Simulation summary

* magnesium fluoride MgF$_{2}$ (I4$_{1}$/amd): HSE06 theoretical band gap 9.52 eV; vs experiment: MgF2 (P42/mnm): band gap = 12.2 eV
* Pd3Pb3Bi4 (I4/m), slab: large: r2SCAN (remark: +0.23 eV on another face) adsorption energy of H by r2SCAN -0.09 eV
* Pt4AgSn5 (Cmcm): r2SCAN formation energy -0.46 eV/atom
* LiSrCaMg$_{2}$AlN$_{4}$ (P2/m), gap: HSE06, wavelength: 589, thickness: 500: an independent-particle absorption spectrum (r2SCAN, shifted to HSE06's gap) theoretical height of the onset of absorption above the band gap 0.20 eV, refractive index at 589 nm 2.26, birefringence at 589 nm 0.081
* Fe2TiAl (Fm-3m): r2SCAN formation energy -0.26 eV/atom
* cobalt nickel germanide Co$_{2}$NiGe$_{3}$ (C2/m): r2SCAN formation energy -0.12 eV/atom
* BaAgZnAlTe$_{4}$ (I-4): HSE06 theoretical band gap 1.03 eV
* KTlInAlTe$_{4}$ (P4/nbm): r2SCAN+rVV10 shear modulus 16 GPa, Young's modulus 39 GPa
* (100) GaSbTe surface (Pnma): r2SCAN ionization energy 5.35 eV
* holmium indium oxide HoInO$_{3}$ (Pnma): HSE06 (remark: 4f levels left out) theoretical least direct gap 4.23 eV, theoretical band gap with spin-orbit coupling 4.23 eV
* TaPtAl intermetallic (F-43m): r2SCANh theoretical least direct gap 1.26 eV, density 12.25 g/cm³, energy above competing phases 13 meV/atom
* HgSb$_{2}$O$_{6}$ (P-31m): r2SCAN formation energy -1.28 eV/atom
* ordered MgTe$_{0.25}$S$_{0.75}$ (Pmn2$_{1}$): r2SCAN formation energy -1.48 eV/atom
* scandium hafnium nitride Sc$_{2}$HfN$_{3}$ (P-3m1), (10-12) surface: r2SCAN+rVV10 work function 2.08 eV
* HfAs2O7 (P21): r2SCAN bulk modulus 45 GPa
* sodium tin oxide Na$_{8}$Sn$_{4}$O$_{11}$ (P1): r2SCAN theoretical band gap 1.67 eV
* ZrSn$_{2}$ intermetallic (I4/mcm): r2SCAN density 6.77 g/cm³, cohesive energy 4.29 eV/atom, states at Fermi level 0.371 per eV per atom
* SrCa3Ti4O12 (Pm): r2SCAN theoretical band gap 2.76 eV
* ZnGaSbTe (Pmm2), nonmagnetic calculation: r2SCAN+rVV10 formation energy -0.35 eV/atom
* KNH2 (P21/m): vdW-DF3-opt2 volume 12.8 Å³/atom; vs experiment: volume = 13.86 Å³/atom (diffraction)
* Mg$_{5}$Ag$_{4}$Ga$_{2}$ intermetallic (Pbam), (210) surface: r2SCAN surface energy 0.92 J/m2
* Bi3Ga5O12 (Ia-3d): r2SCAN+rVV10 volume 12.2 Å³/atom
* Sr2MnO3I (P4/nmm): r2SCAN+rVV10 (remark: the magnetic order is undecided) net magnetic moment 0.57 μB/atom
* Dion–Jacobson layered perovskite CsBa$_{2}$Ta$_{3}$O$_{10}$: r2SCAN density 7.38 g/cm³, energy above competing phases -4 meV/atom, cohesive energy 6.74 eV/atom